First-principles data

YGaN2 in P-4m2
functional: DFT (PBE)
mean electron effective mass: 0.22 m_e

ZrTi2C3 in No. 164
functional: DFT (PBEsol)
resistivity times mean free path, ρλ (along c): 22.16 10⁻¹⁶ Ω m²

rock-salt PbSe in Fm-3m, -3% uniaxial strain along [001]
functional: GW (G0W0@PBE)
computed band gap: 0.47 eV
measured: unstrained PbSe (cubic, Fm-3m): band gap = 0.27 eV (300 K)

PdTe2 in P-3m1, +1.6% biaxial strain in the (0001) plane
functional: r2SCAN meta-GGA
volume: 25.4 Å³/atom
measured: unstrained PdTe2 (P-3m1): volume = 23.90 Å³/atom (113 K, diffraction)

zinc-blende InP in F-43m, -0.5% uniaxial strain along [111]
functional: PET-MAD-S 1.6 (machine-learned potential)
volume: 25.7 Å³/atom
measured: unstrained InP (F-43m): volume = 25.27 Å³/atom (diffraction)

altaite (PbTe), +0.5% (001) biaxial strain
functional: DFT (PBEsol)
volume: 33.8 Å³/atom
measured: unstrained PbTe (Fm-3m): volume = 29.18 Å³/atom (diffraction)

Ta in Im-3m, at 16 GPa
functional: r2SCAN meta-GGA
density of states within about 0.2 eV of the Fermi level: 1.173 states/eV per atom
mean Fermi velocity: 6.673 10⁵ m/s

K2Te in Fm-3m
functional: r2SCAN meta-GGA
volume: 45.7 Å³/atom
measured: volume = 45.15 Å³/atom (diffraction)

HfTiC in No. 160
functional: PET-MAD-S 1.6 (machine-learned potential)
elastic constant C11: 283.9 GPa
elastic constant C12: 64.18 GPa
elastic constant C13: 53.57 GPa
elastic constant C33: 249.5 GPa
elastic constant C44: 4.68 GPa

InN, +4.5% (0001) biaxial strain
functional: DFT (PBEsol)
shear modulus (Hill average): 52.41 GPa
Young's modulus (Hill average): 134.2 GPa
elastic constant C11: 180.2 GPa
elastic constant C12: 67.96 GPa
elastic constant C13: 70.82 GPa
elastic constant C33: 143.1 GPa
measured: InN (P63mc): C11 = 225 GPa (film, grazing-incidence inelastic x-ray scattering), C13 = 108 GPa (film, grazing-incidence inelastic x-ray scattering), C33 = 265 GPa (film, grazing-incidence inelastic x-ray scattering); unstrained InN (wurtzite, P63mc): C12 = 104 GPa (300 K)

Hf2Ga in I4/mcm
functional: PET-OMAD-S (machine-learned potential)
volume: 19.1 Å³/atom
measured: volume = 19.74 Å³/atom (diffraction)

rhombohedral Sb
functional: WC
remark: doubtful
density of states within about 0.2 eV of the Fermi level: 0.081 states/eV per atom